{"formula": "rhodium ditelluride (RhTe₂)", "sg": "Pnnm", "xc": "DFT-PBEsol", "remark": "doubtful", "formation energy [eV per atom]": -0.36}
{"formula": "tin platinum selenide SnPt₂Se₆", "sg": "P-3m1", "case": "V_Sn (q = 0), 36-atom cell", "xc": "PBE+D3(BJ)", "density of states within about 0.4 eV of the Fermi level [states/eV per atom]": 0.351}
{"formula": "Bi2Sb4Se3Te6", "case": "sheet", "xc": "DFT-PBE", "ionization potential [eV]": 5.14}
{"formula": "tungsten molybdenum rhenium selenide W₂MoReSe₈", "case": "2D sheet", "xc": "DFT (r2SCAN)", "remark": "doubtful: it includes the strain energy of another functional's geometry", "formation energy [eV per atom]": -0.50}
{"formula": "iron scandium oxide FeScO₃", "sg": "R32", "case": "V_Sc (q = 0), 40-atom cell", "xc": "DFT-PBEsol", "mean outward shift of the defect site's first shell of neighbours [Å]": 0.182, "largest shift of a host atom [Å]": 0.349}
{"formula": "Ta6SnGe", "sg": "Pm-3", "case": "As substituting for Ge, 1 in 4", "xc": "DFT-PBE", "remark": "doubtful", "density of states within about 0.4 eV of the Fermi level [states/eV per atom]": 0.824}
{"formula": "tungsten molybdenum nitride WMoN₂", "sg": "P-3m1", "case": "(10-10) surface, 9.8 Å film", "xc": "PBE+rVV10L", "work function [eV]": 4.52}
{"formula": "zinc aluminate (ZnAl₂O₄)", "sg": "I4₁/amd", "case": "In_Zn, 1 in 4", "xc": "hybrid DFT (HSE06)", "remark": "doubtful", "net spin moment of the cell [μB]": 0.500, "largest spin moment on one atom [μB]": 0.168}
{"formula": "rutile vanadium dioxide(0 0 1) surface", "sg": "P4₂/mnm", "case": "7.1 Å film", "xc": "DFT-PBE", "mean distance to the nearest neighbour [Å]": 1.834, "distance between the film's outermost nuclei [Å]": 5.665, "shortest distance between two atoms [Å]": 1.768}
{"formula": "GeSiN2O", "sg": "Cm", "case": "Cl substituting for O (next to 2 Ge), 1 in 6", "xc": "DFT-PBE", "remark": "doubtful", "substitution energy [eV]": 4.17}
{"formula": "AgCuIn₄ intermetallic", "sg": "I422", "case": "(1 0 0) surface, 10.3 Å film", "xc": "vdW-DF-cx", "remark": "doubtful: it includes the strain energy of another functional's geometry", "surface energy [J/m²]": 0.83}
{"formula": "Bi₃SbTe₆", "sg": "Cm", "xc": "PBE+D3(BJ)", "lattice constant a [Å]": 7.550, "lattice constant b [Å]": 4.359, "lattice constant c [Å]": 20.30}
{"formula": "SnPbSi₄Ge₆(0 1 0) surface", "sg": "Cm", "case": "6.1 Å film", "xc": "DFT-PBEsol", "work function [eV]": 4.77}
{"formula": "1T'-molybdenum ditelluride", "expt.": "formation enthalpy = -0.2902 eV/atom (powder, 298.15 K, quoted from O'Hare and Hope)", "xc": "DFT (LDA)", "remark": "doubtful: it includes the strain energy of another functional's geometry", "formation energy [eV per atom]": -0.27}
{"formula": "lithium thiogallate (LiGaS₂)", "sg": "I-42d", "expt.": "LiGaS2 (Pna21): band gap = 3.93 eV (300 K, optical absorption)", "xc": "DFT (LDA)", "theoretical band gap [eV]": 2.77}
{"formula": "cesium thallium titanium fluoride CsTlTiF₆", "sg": "P3m1", "xc": "DFT-PBEsol", "elastic Debye temperature [K]": 153.3}
{"formula": "scandium aluminum nitride Sc₄AlN₅", "sg": "Immm", "case": "(0 1 0) surface, 6.6 Å film", "xc": "PET-OMat-S+D3(BJ) (machine-learned potential)", "surface energy [J/m²]": 1.63}
{"formula": "wolframite-type ScTaO4", "sg": "P2/c", "case": "(001) surface, 10.2 Å film", "xc": "DFT-PBE", "electron affinity [eV]": 3.33}
{"formula": "antifluorite magnesium germanide", "case": "Al_Ge, 1 in 8", "xc": "DFT (r2SCAN)", "lattice constant a [Å]": 6.390, "mean distance from the doped site to its 8 nearest neighbours [Å]": 2.779, "change in volume per atom [%]": 1.750}
{"formula": "zinc-blende gallium nitride(1 1 0) surface", "case": "4.8 Å film", "expt.": "bulk GaN (cubic, F-43m): band gap = 3.3 eV", "xc": "PBE0@PBE", "theoretical band gap [eV]": 3.12}
{"formula": "Ge₂Si", "sg": "Pm", "xc": "DFT-PBEsol", "theoretical widest gap near the Fermi level [eV]": 0.406, "theoretical gap between filled and empty levels [eV]": 0.406}
{"formula": "Sn4GeC3", "sg": "P-43m", "xc": "SevenNet-l3i5 (machine-learned potential)", "volume [Å³ per atom]": 19.0}
{"formula": "magnesium cadmium zinc sulfide Mg₂CdZn₂S₅", "sg": "R3m", "case": "(11-20) surface, 5.9 Å film", "xc": "DFT-PBEsol", "surface energy [J/m²]": 0.53}
{"formula": "lead cadmium telluride PbCdTe₂", "sg": "R-3m", "case": "(11-20) surface, 8.7 Å film", "xc": "DFT-PBEsol", "remark": "doubtful: it includes the strain energy of another functional's geometry", "surface energy [J/m²]": 0.34}